## beta-Al$_2$O$_5$Ti (space group Cmcm)
PBE0 results
calculated minimum direct band gap: 5.88 eV
density: 3.74 g/cm3
E$_{hull}$ (compound itself excluded from the hull): 19 meV per atom
measured: density = 3.68 g/cm³

## rhombohedral ordered Mg$_{0.75}$Cd$_{0.25}$S (space group R-3m)
HSEsol results
calculated minimum direct band gap: 3.28 eV
calculated E$_g$ (with SOC): 2.80 eV
density: 3.65 g/cm3
E$_{hull}$ (compound itself excluded from the hull): 37 meV per atom

## orthorhombic F$_5$Mg$_2$Na (space group Cmcm)
HSE06 results
calculated minimum direct band gap: 8.49 eV

## orthorhombic Cd$_2$MgS$_3$ (space group Cmc2$_1$)
HSE06 results
calculated minimum direct band gap: 2.98 eV
calculated E$_g$ (with SOC): 2.96 eV

## tetragonal Ag$_2$BeSe$_4$Si (space group I-4)
HSE06 results
calculated minimum direct band gap: 2.47 eV
calculated E$_g$ (with SOC): 2.42 eV
density: 5.27 g/cm3
E$_{hull}$ (compound itself excluded from the hull): 10 meV per atom

## In2ZrSe3 (space group P21/m)
HSE06 results
calculated minimum direct band gap: 0.66 eV

## orthorhombic ordered GeTe$_{0.75}$S$_{0.25}$ (space group Pmn2$_1$)
HSE06 results
calculated minimum direct band gap: 0.85 eV

## rhombohedral PbSb$_2$Te$_4$ (space group R-3m)
HSE06 results
calculated minimum direct band gap: 0.42 eV

## trigonal Ba$_4$Nb$_2$O$_9$ (space group P321)
HSE06 results
calculated minimum direct band gap: 5.33 eV
density: 5.66 g/cm3
E$_{hull}$ (compound itself excluded from the hull): -43 meV per atom

## monoclinic Al$_2$CrLi$_2$O$_8$Sb (space group Cm)
r2SCAN+U results
calculated minimum direct band gap: 3.25 eV
calculated E$_g$ (with SOC): 3.05 eV

## cubic F$_2$Ra (space group Fm-3m)
HSE06 results
calculated minimum direct band gap: 8.08 eV
calculated E$_g$ (with SOC): 7.60 eV

## triclinic Ba$_3$Ga$_4$O$_9$ (space group P-1)
HSE06 results
calculated minimum direct band gap: 4.76 eV

## tetragonal La$_2$Se$_4$Sr (space group I-42d)
HSE06 results
calculated minimum direct band gap: 2.65 eV

## rhombohedral O$_{12}$RuY$_6$ (space group R-3)
HSE06 results
calculated minimum direct band gap: 1.08 eV

## monoclinic Nd$_4$O$_9$Sr$_3$ (space group Cc)
HSE06 results
remark: 4f levels left out
calculated minimum direct band gap: 5.40 eV

## orthorhombic Cd$_4$Ge$_2$O$_{10}$ (space group Imm2)
HSE06 results
calculated minimum direct band gap: 2.53 eV

## tetragonal CsTbTe$_4$ (space group P4/nbm)
HSE06 results
remark: 4f levels left out
calculated minimum direct band gap: 1.51 eV

## tetragonal Ba$_3$F$_2$In$_2$O$_5$ (space group I4/mmm)
HSE06 results
calculated minimum direct band gap: 4.30 eV
calculated E$_g$ (with SOC): 3.22 eV

## wallisite (As$_2$CuPbS$_5$Tl)
HSE06 results
calculated minimum direct band gap: 2.35 eV
density: 5.20 g/cm3
E$_{hull}$ (compound itself excluded from the hull): 8 meV per atom
measured: density = 5.71 g/cm³ (wallisite, calculated from X-ray cell)

## CdZn4Se4S (space group I-4)
r2SCAN results
calculated minimum direct band gap: 1.78 eV

## trigonal BiGaO$_6$Te (space group P312)
PBEsol results
calculated minimum direct band gap: 2.37 eV
calculated E$_g$ (with SOC): 1.79 eV
measured: band gap = 3.49 eV (298 K, UV-vis diffuse reflectance)

## tetragonal CoH$_5$Mg$_2$
HSE06 results
calculated minimum direct band gap: 2.59 eV

## wurtzite-derived MoN$_4$Zn$_3$
HSE06 results
calculated minimum direct band gap: 3.57 eV

## monoclinic Ag$_2$SeSnTe$_3$Zn (space group Cm)
HSE06 results
calculated minimum direct band gap: 0.39 eV